Mn2Ni5Pt in P4/mmm, No. 123; PET-OMat-S (machine-learned potential); bulk modulus 167 GPa
B2 RuTa; PBE; volume 16.0 Å³/atom; vs experimental value: volume = 16.19 Å³/atom (diffraction)